First-principles data

formula  symmetry  system  functional  remark  result  measured
LuSeF  R-3m  on the lattice of LuSF  DFT-PBEsol  -  calculated band gap Eg 1.45 eV  -
ordered LiTa0.5Nb0.5O3  R3  R3 configuration, 60% heteroatomic pairs  DFT-PBE  doubtful: it includes the strain energy of another functional's geometry  energy per atom referenced to the R3-ordered phase with 70% unlike pairs 81.63 meV per atom  -
Sr2Te6TiV  P-3m1  -  DFT-PBE  -  formation energy per atom -0.86 eV/atom  -
HfMoN3Ru  I4mm  pressurized to 16 GPa  DFT-PBEsol  -  a-axis lattice constant 3.049 Å; unit-cell edge length c 12.77 Å; calculated density 11.68 g/cm^3; mean nearest-neighbour (NN) spacing 2.068 Å; shortest bond length from Mo to its first coordination sphere 1.974 Å; longest Mo bond length in the first coordination shell 1.974 Å  -
GaTe  -  atomically thin sheet  HSE06@PBE  -  electron affinity 3.64 eV  -
ordered Sn0.25Ge0.75O2  C2  -  PBE0@PBE  -  calculated minimum direct band gap 5.353 eV  -
ZrPtSi  Pnma  +3.6% shear strain between [001] and [010]  DFT-PBE  -  lowest optical phonon frequency at Γ (imaginary shown as negative) 71.32 cm^-1  -
L10 FePt  P4/mmm  -  EAM (force field)  without LO-TO splitting  maximum zone-center phonon frequency (no LO-TO splitting) 232 cm^-1  -
PW  P-6m2  -  MACE-MPA-0 (machine-learned potential)  -  volume per atom 14.4 Å³ per atom  PW (Pnma): volume 14.39 Å³/atom (diffraction)
SiGeO4  P-421m  -  MACE-MPA-0 (machine-learned potential)  -  volume per atom 8.9 Å³ per atom  -
GeSi3  C2/m  at 1 GPa  DFT (LDA)  -  calculated minimum direct band gap 0.752 eV  -
Na4FeNi3O8  C2/m  -  PBE+U  -  a-axis lattice constant 10.33 Å; b 6.100 Å; unit-cell edge length c 6.416 Å; conventional unit cell angle β 123.7 degrees  -
ordered ZrIn1.5Al1.5  P-4m2  -1.5% strain applied along the [001] axis  DFT-PBE  -  average transverse strain 0.530 %  -
O6Pb2SnTa  P4/mmm  -  DFT (LDA)  -  volume per atom 13.3 Å³ per atom  -
C5Hf2Mo2Nb2  Cm  (001)-plane biaxial strain: +1.6%  DFT-PBEsol  -  electronic DOS in a window of about ±0.4 eV centered on the Fermi energy 0.356 states/eV per atom; E_strain 8.932 meV per atom; direction-averaged in-plane stress σip (positive for tension) 7.353 GPa  -
ordered Si0.5Ge0.5  P6_3/mmc  -  PET-OMAD-S (machine-learned potential)  -  K0 77 GPa  -